First-principles data

Within PBEsol, Cd2ZnSeTe2 [Cm] is found to have a formation enthalpy of -0.45 eV per atom.

orthorhombic dizinc stannate [Cmmm, orthorhombic] was studied in r2SCAN, where its lowest Γ-point phonon frequency excluding acoustic modes (imaginary reported as negative) equals 74.61 cm⁻¹.

Within PBEsol, orthorhombic Sn5Ge4Si [Imm2, orthorhombic] (shear strain of +1.5% between the [001] and [100] directions) (remark: without LO-TO splitting) is found to have a top zone-centre optical mode of 329 cm⁻¹.

tetragonal Cu2BiLaO2Te2 [P4mm, tetragonal] was studied in MACE-MPA-0 (machine-learned potential), where its formation enthalpy equals -1.28 eV per atom.

Within PET-OMAD-S (machine-learned potential), orthorhombic SnHfS2Se2 [Imm2, orthorhombic] is found to have a Hill shear modulus of 23.90 GPa, a Hill Young's modulus EH of 59.44 GPa, a Poisson's ratio (Hill) of 0.243, a polycrystalline longitudinal sound velocity of 3.442 km/s, a speed of sound (shear waves, polycrystal) of 2.004 km/s and an elastic-constant Debye temperature TD of 229.0 K.

Within HSE06, Sr3W2O9 [R-3m] is found to have a mass per unit volume of 7.152 g cm⁻³, an average nearest-neighbor distance ⟨dNN⟩ of 2.041 Å, a lattice parameter along the a axis of 5.553 Å, a unit cell dimension c of 20.20 Å and an average Sr-site bond length (12 nearest neighbors) of 2.781 Å.

Within r2SCAN, monoclinic InHOSe [P2_1/m, monoclinic] is found to have a formation enthalpy of -1.08 eV per atom.

Within rev-vdW-DF2, hexagonal Sn2Te [P6_3/mmc, hexagonal] (in the unit cell of Pt2Te) is found to have an electronic DOS in a window of about ±0.2 eV centered on the Fermi energy of 0.410 states/eV per atom.

Within r2SCAN, tetragonal Al3NiCo2 [P4/mmm, tetragonal] (in the unit cell of Co2PtAl3) is found to have a lowest Γ-point phonon frequency excluding acoustic modes (imaginary reported as negative) of 130.8 cm⁻¹.

monoclinic Sr4P2ClBr [P2/m, monoclinic] was studied in LDA, where its calculated minimum vertical band gap equals 1.371 eV.

Within PBEsol, tetragonal Bi2YO4Br [P4/mmm, tetragonal] (remark: without LO-TO splitting) is found to have a top zone-centre optical mode of 529 cm⁻¹.

orthorhombic BiIn3O7 [Cmcm, orthorhombic] was studied in SevenNet-0 (machine-learned potential), where its formation enthalpy equals -1.28 eV per atom.

Within PET-OMAD-S (machine-learned potential), rhombohedral Rh3Ca2As [R-3m, rhombohedral] is found to have an incompressibility of 123 GPa.

Within r2SCAN, tetragonal Zn2HgCdSe4 [I-4, tetragonal] is found to have a volume of 25.7 A^3/atom.

trigonal PbCdSeTe [P3m1, trigonal] was studied in PET-OMat-S (machine-learned potential), where its formation enthalpy equals -0.41 eV per atom.

Within HSE06, La3Y2LuSb3As3 [Cm] is found to have a volume of 29.2 A^3/atom.

Within PBEsol, tetragonal GaAg2BaGe [I4mm, tetragonal] is found to have a C33 of 94.24 GPa, a C44 of 35.41 GPa, a Poisson's ratio (Hill) of 0.302, a polycrystalline longitudinal sound velocity of 3.758 km/s, a speed of sound (shear waves, polycrystal) of 2.003 km/s and an elastic-constant Debye temperature TD of 236.7 K.

Within HSE06, cubic PtMgLiAs [F-43m, cubic] is found to have an incompressibility of 101 GPa.

Within GW (G₀W₀@r2SCAN), orthorhombic tin(II) selenide [Pnma, orthorhombic] (-1.6% [100] uniaxial strain) is found to have a calculated minimum vertical band gap of 1.349 eV. In the lab, unstrained SnSe (orthorhombic (GeS-type, Pnma)) shows a smallest direct gap of 1.07 eV (single crystal, 20 K, photoreflectance).

Within PBEsol+DMFT, CuAgS4O10 [P-1] (on the lattice of CuAgSe4O10) is found to have a calculated Eg of 0.00 eV.

monoclinic CdPb2S2Se [Cm, monoclinic] was studied in mBEEF (remark: doubtful), where its electron band mass equals 0.30 m₀.

rhombohedral Tl2MgO2 [R-3m, rhombohedral] was studied in r2SCAN+D3(BJ), where its lowest Γ-point phonon frequency excluding acoustic modes (imaginary reported as negative) equals 35.84 cm⁻¹, its lattice thermal conductivity (κxx + κyy + κzz)/3 at room temperature equals 3.499 W/(m·K), its κ_lat ⊥ c at room temperature equals 4.578 W/(m·K), its c-axis lattice thermal conductivity at room temperature equals 1.343 W/(m·K) and its lattice thermal conductivity (κxx + κyy + κzz)/3 at room temperature with one isotope per element equals 3.508 W/(m·K).

monoclinic Ni2Fe3 [C2/m, monoclinic] was studied in EAM (force field), where its incompressibility equals 146 GPa. When Fe0.60Ni0.40 (alloy, Fm-3m) is measured, the bulk modulus is 129 GPa (paramagnetic-state modulus).

hexagonal Hf4O2AsTe [P-6m2, hexagonal] was studied in PBEsol, where its formation enthalpy equals -1.41 eV per atom.